First-principles data

PET-MAD-S 1.6 (machine-learned potential) gives monoclinic Y₆ScInN₈ (C2/m) (ε_[001] = -1.2%, uniaxial) an E_strain of 1.637 meV atom⁻¹ and a uniaxial stress (tension positive) of -3.195 GPa. PET-OMAD-S (machine-learned potential) gives orthorhombic PdB₃P₃ (Amm2) (remark: without LO-TO splitting) a highest Γ-point phonon frequency of 1077 cm-1. PBE gives orthorhombic SrCu₂O₃ (Cmmm) a mean density of states in a window of roughly ±0.2 eV centred on E_F of 0.318 states/eV per atom. WC gives cubic Cu₂NiSn (F-43m) an average volume per atom of 13 Å³ per atom. In experiments on Cu2NiSn (Fm-3m), the volume is 13.26 Å³/atom (diffraction). PBE gives tetragonal RbScTa₂O₆ (I-42m) a mean density of states in a window of roughly ±0.2 eV centred on E_F of 0.632 states/eV per atom. PBE gives cubic sodium hydride (Fm-3m) a computed energy band gap of 3.8 eV. PBEsol gives orthorhombic Hf₂NbTi₅Si₈ (Pmm2) (+2.4% (010) biaxial strain, out-of-plane dimension fixed) a mean density of states in a window of roughly ±0.4 eV centred on E_F of 0.598 states/eV per atom, an E_strain of 15.11 meV atom⁻¹ and an avg. in-plane stress (+ = tension) of 6.290 GPa. LDA gives monoclinic Y₂ScInN₄ (P2/m) (biaxially strained by -1.5% in the (010) plane) a computed minimum direct energy gap of 0.563 eV.